Computed values

Calculations on the (001) facet of In2PAs (P2_13) (film 11.1 angstroms in thickness) with r2SCAN meta-GGA yield an electron affinity of 4.35 eV.

Calculations on the (110) facet of HgTe (mercury(II) telluride) (F-43m) (film 9.2 angstroms in thickness) with r2SCAN meta-GGA yield an electron affinity of 4.15 eV. As measured, HgTe (F-43m) has an electron affinity of 5.5 eV.

With PBE+D3, we obtain for the (100) facet of Al2InPAs2 (Imm2) (film 8.2 angstroms in thickness) an electron affinity of 4.06 eV.

Calculations on a two-dimensional structure of Bi2Sb2S3Te3 (Cm) (layer count 2) with HSE06@PBE (remark: doubtful) yield an electron affinity of 4.51 eV.

With GGA-PBEsol, we obtain for the (110) facet of zinc-blende boron monophosphide (F-43m) (film 12.8 angstroms in thickness) an electron affinity of 5.20 eV.

With HSE06@PBE, we obtain for the (10-10) facet of 4H-carborundum (H-capped slab of thickness 8.0 Å) an electron affinity of 1.84 eV.

Calculations on the (001) surface of open-framework Si (Si24) (Cmcm) (6.3 Å film, hydrogen-capped) with HSE06 hybrid DFT yield an electron affinity of 3.52 eV.

With HSE06 hybrid DFT, we obtain for the (110) facet of rock-salt sodium bromide (Fm-3m) (film 6.3 angstroms in thickness) an electron affinity of 2.03 eV. In the lab, NaBr (Fm-3m) shows an electron affinity of 0.4 eV (experimental parameter quoted from the review by Poole et al.).